First-principles data

tin monosulfide (SnS) (No. 11), (001) biaxial strain, ε∥ = +2%, ε⊥ = 0 | r2SCAN+rVV10 | directional harmonic mean hole mass ⟨1/mh*⟩⁻¹: 0.208 m₀ | strain-induced change in total energy: 5.087 meV atom⁻¹ | average in-plane stress (tensile positive): 1.639 GPa; vs expt.: unstrained SnS (orthorhombic, Pnma): hole mass = 0.95 m_e (density-of-states)
Hf6PtAl2 (P-62m), +1.6% uniaxial strain along [1-100] | MVS | DOS near EF (about ±0.2 eV): 0.601 states/eV per atom
AlInO3 (No. 161), biaxially strained by -3% in the (10-10) plane | PBEsol | lowest zone-centre optic mode frequency (negative when imaginary): 138.6 1/cm | ε∞ (isotropic average): 4.270 | direction-averaged n(0): 2.067
V4O9 (No. 62), uniaxial strain ∥ [010]: +1.5% | HISS (remark: doubtful) | theoretical band gap Eg: 1.93 eV
tin diselenide (SnSe2) (No. 166) | r2SCAN+rVV10 | E_form: -0.44 eV/atom; vs expt.: SnSe2 (P-3m1): formation enthalpy = -124.7 kJ/mol, or -0.4308 eV/atom (298 K)
AlNi7Ge2 (No. 139), biaxially strained by -0.75% in the (001) plane | r2SCAN | theoretical band gap Eg: 0.00 eV
Pt2NiAgTi8 (P2/m) | EAM (force field) | volume: 16.6 A^3/atom
Mo2Ti3 (No. 166) | HSE06 | theoretical band gap Eg: 0.00 eV
hcp nickel | r2SCAN | DOS near EF (about ±0.2 eV): 1.859 states/eV per atom | avg. Fermi velocity vF: 2.344 10⁵ m/s | spin polarization P close to the Fermi level: -85.11 % | maximum local spin moment: 0.762 μB; vs expt.: Ni (Fm-3m): ordered moment = 0.62 μB (for Ni, neutron scattering)
CuCd2Sn3O6 (P4mm) | rev-vdW-DF2 | theoretical band gap Eg: 0.00 eV
Li2CdTe2 (P21/m), at 0.5 GPa | GW (G₀W₀@HSE06) | theoretical band gap Eg: 1.79 eV
HfSiO4 (Cmmm), -2.4% biaxial strain in the (010) plane | PBEsol (remark: doubtful: two programs disagree under PBEsol) | strain-induced change in total energy: 31.14 meV atom⁻¹